DFT results

Compound	Space group	Case	Theory	Result	experiment
ordered Hf<sub>0.5</sub>Zr<sub>0.25</sub>Ti<sub>0.25</sub>O<sub>2</sub>	No. 25	-1% biaxial strain in the (001) plane	MACE-MPA-0 (machine-learned potential)	energy relative to the unstrained cell 1.210 meV/atom; mean in-plane stress, positive in tension -0.949 GPa	-
HfZr2S6	-	sheet, +0.75% uniaxial strain in its plane, at right angles to a shortest lattice vector	HSE06@PBE	calculated band gap 2.11 eV	-
B1 AsTb	-	-0.75% biaxial strain in the (001) plane	DFT-PBEsol	density of states at the Fermi level 2.580 states/eV per atom; mean Fermi velocity 0.520 10⁵ m/s; spin polarisation near the Fermi level -94.94 %; largest spin moment on one atom 5.806 μB; energy relative to the unstrained cell 1.997 meV/atom; mean in-plane stress, positive in tension -1.575 GPa	unstrained AsTb (Fm-3m): ordered moment = 7.7 μB (powder, for Tb, neutron diffraction)
ordered Hf<sub>0.25</sub>Ti<sub>0.75</sub>Si	No. 6	+2% biaxial strain in the (001) plane	DFT (r2SCAN)	volume 15.7 Å³ per atom	-
CGe<sub>2</sub>Pb<sub>2</sub>Sn	No. 119	-	DFT-PBE	density of states within about 0.2 eV of the Fermi level 0.234 states/eV per atom	-
AsBa<sub>3</sub>O<sub>8</sub>P	No. 160	+4.5% uniaxial strain along [0001]	PET-OMat-S (machine-learned potential)	energy relative to the unstrained cell 8.959 meV/atom; uniaxial stress, positive in tension 3.725 GPa	-
Li2AlGa2As	P3m1	+3% biaxial strain in the (10-10) plane	PET-OMat-S (machine-learned potential)	energy relative to the unstrained cell 8.655 meV/atom; mean in-plane stress, positive in tension 2.480 GPa	-
AlGaO<sub>3</sub>	No. 1	on the lattice of InAlO3	DFT-PBE	mean distance to the nearest neighbour 1.857 Å; mean distance from the Ga site to its first shell of neighbours 2.084 Å	-
SnGe5N8	R-3m	+2% uniaxial strain along [1-100]	PET-OMat-S (machine-learned potential)	volume 11.0 Å³ per atom	-
fluorite-type O<sub>2</sub>Sn	-	-	DFT-PBEsol	volume 11.0 Å³ per atom	O2Sn (P42/mnm): volume = 11.97 Å³/atom (diffraction)
B19′ NiTi	-	-	AM05	density of states within about 0.2 eV of the Fermi level 0.704 states/eV per atom; mean Fermi velocity 2.003 10⁵ m/s	-
MoSSe	No. 164	-	rev-vdW-DF2	volume 19.6 Å³ per atom	-